First-principles data

NiAs-type MgS (P63/mmc) | diffusion Monte Carlo on cohesion (with LDA's fixed nodes) | cohesive energy by diffusion Monte Carlo 3.90 eV per atom; vs experiment: MgS (Fm-3m): cohesive energy 4.04 eV per atom (with the zero-point energy taken out)
dolomite-type SrMgC₂O₆ | diffusion Monte Carlo on cohesion (with LDA's fixed nodes) | cohesive energy by diffusion Monte Carlo 5.84 eV per atom
cristobalite-type BAsO4 (I-4) | diffusion Monte Carlo on cohesion (with LDA's fixed nodes) | cohesive energy by diffusion Monte Carlo 5.27 eV per atom
Be₁₉SiO₂N₁₀ (P6₃/mmc) | diffusion Monte Carlo on cohesion (with LDA's fixed nodes) | cohesive energy by diffusion Monte Carlo 4.91 eV per atom
o-B₆S | diffusion Monte Carlo on cohesion (with LDA's fixed nodes) | cohesive energy by diffusion Monte Carlo 5.90 eV per atom
Si₂OI₆ (R3̄) | diffusion Monte Carlo on cohesion (with LDA's fixed nodes) | cohesive energy by diffusion Monte Carlo 3.06 eV per atom
Sc₂C₃N₆ (R3̄c) | diffusion Monte Carlo on cohesion (with LDA's fixed nodes) | cohesive energy by diffusion Monte Carlo 6.27 eV per atom
orthorhombic BaSi₂ | diffusion Monte Carlo on cohesion (with LDA's fixed nodes) | cohesive energy by diffusion Monte Carlo 4.11 eV per atom